First-principles data

| formula | space group | case | theory | remark | result | experiment |
|---|---|---|---|---|---|---|
| Sn4S7Te | Pm, #6 | v_Sn⁰ defect (site 4 of 4), vs. pure elements, 24 atoms/cell | HSE06+D3(BJ) | doubtful: it includes the strain energy of another functional's geometry | formation energy 3.79 eV | - |
| monoclinic As2Te3 | - | Zn_As defect (6-fold site), 1 out of 12 | hybrid DFT (HSE06) | - | calculated widest gap near the Fermi level 0.803 eV; calculated gap between filled and empty levels 0.000 eV | undoped As2Te3 (C2/m): band gap 0.43 eV |
| HfPd9Sn2 | P4/mmm, #123 | - | WC | - | density of states within about 0.4 eV of the Fermi level 0.251 states/eV per atom | - |
| Ti3AlC | R-3m, #166 | Bi_Ti defect, 1 out of 21 | MACE-MPA-0 (machine-learned potential) | - | substitution energy 4.10 eV | - |
| B12SbP | R3m, #160 | - | DFT (PBEsol) | - | mean electronic relative permittivity 7.952; long-wavelength refractive index (mean over directions) 2.820; birefringence (extraordinary less ordinary index) 0.018 | - |
| FeRhNi2 | I4/mmm | - | DFT (PBEsol) | - | formation energy -0.03 eV per atom | - |
| FeAl6 | Cmcm, #63 | Na_Al defect (site 2 of 3), 1 out of 24 | AM05 | - | density of states within about 0.4 eV of the Fermi level 0.315 states/eV per atom | - |
| Ti3Nb2Ru6Al | Pmm2 | - | SOGGA | doubtful: the average over energy may be far from the value at the Fermi level itself, and can even change the other way | density of states within about 0.4 eV of the Fermi level 0.511 states/eV per atom | - |
| Au3Zn13 | Amm2, #38 | - | hybrid DFT (HSE06) | - | density of states within about 0.4 eV of the Fermi level 0.265 states/eV per atom | - |
| KLaTi2O6 | P4/mmm | N substituting for O (site 2 of 3), 16.7% N | WC | - | net spin moment of the cell 1 μB; largest spin moment on one atom 0.547 μB | - |
| MgZn3S4 | Cm | (010) surface, 3.8 Å film | DFT (r2SCAN) | - | ionization energy 6.63 eV | - |
| Ti2MoBi | P4/mmm, #123 | Mn_Ti defect, 1 out of 16 | DFT (r2SCAN) | - | density of states within about 0.4 eV of the Fermi level 0.659 states/eV per atom; spin polarisation near the Fermi level 1.28 %; net spin moment of the cell 2.986 μB; largest spin moment on one atom 3.676 μB | - |
| MgGa5 | R32, #155 | Ca_Mg defect, 25% Ca substitution | TM | doubtful | density of states within about 0.4 eV of the Fermi level 0.372 states/eV per atom | - |
| CaZnP | C2/m, #12 | (110) surface plane, film thickness 3.7 Å | hybrid DFT (HSE06) | - | ionization energy 4.23 eV | - |
| MnP-type ZrTe | Pnma | - | vdW-DF-cx | - | formation energy -0.92 eV per atom | - |
| V7Ir | I4/mmm, #139 | Mo_V defect (site 2 of 3), 1 out of 28 | DFT (r2SCAN) | - | lattice constant a 4.218 Å; lattice constant c 11.94 Å; mean distance from the doped site to its 8 nearest neighbours 2.586 Å; change in volume per atom 0.584 % | - |
| Ca3Mg3In2Ga | P-62m, #189 | (10-10) surface plane, film thickness 20.6 Å | r2SCAN+D3(BJ)-ATM | doubtful | density of states within about 0.2 eV of the Fermi level 0.534 states/eV per atom | - |
| Ge2HfTiO6 | R3m | (11-20) surface, 5.6 Å film | hybrid DFT (HSE06) | - | electron affinity 2.70 eV | - |
| MgCd5Te6 | P2, #3 | Mg_Cd⁰ defect (site 1 of 3), vs. pure elements, 24 atoms/cell | MACE-MPA-0 (machine-learned potential) | - | formation energy -0.79 eV | - |
| Eu2H3Br | P-3m1 | - | HSEsol | - | calculated band gap 0.84 eV | - |
| CsGaH2 | P21/m, #11 | - | DFT (LDA) | - | calculated band gap 0.80 eV | - |
| Cu2ZnGeS2Te2 | Fmm2, #42 | Zn_Te⁰ defect, vs. pure elements, 32 atoms/cell | WC | doubtful: it includes the strain energy of another functional's geometry | formation energy 1.52 eV | - |
| NbW7 | R-3m | neutral Nb vacancy, 32-atom cell, Nb-rich | PET-OMAD-S (machine-learned potential) | - | formation energy 3.65 eV | - |
| Sc5AsTe5 | C2/m, #12 | - | DFT (PBEsol) | - | volume 25.2 Å³ per atom | - |